Computed values

Crystal  Space group  System  Functional  Remark  Result  measured
Mn2P  I4/mcm  -  PET-OMat-S (machine-learned potential)  -  energy of formation -0.34 eV per atom  -
orthorhombic TiMoPtNi  Pmmm, orthorhombic  -  LDA  -  energy of formation -0.45 eV per atom  -
LaTaO4  Cmc21  -  MACE-MPA-0 (machine-learned potential)  -  volume 14.1 Å³ per atom  volume 13.72 Å³/atom (diffraction)
CuNiSb  P4/nmm  on the lattice of RhNiSb  r2SCAN  -  resistivity times mean free path, ρλ (along c) 11.44 10⁻¹⁶ Ω m²  -
tetragonal W3Fe5  P4/mmm, tetragonal  at 1.5 GPa  EAM (force field)  without LO-TO splitting  top optical phonon 269 cm⁻¹  -
In3Ga2As4P  Cm  -  HSE06  -  volume 25.6 Å³ per atom  -
triclinic Mg3CdHg2Se2Te4  P1, triclinic  -  HSE06  -  energy of formation -0.78 eV per atom  -
trigonal LaIn2Ge2  P-3m1, trigonal  -  HSE06  -  calculated band gap 0.00 eV  -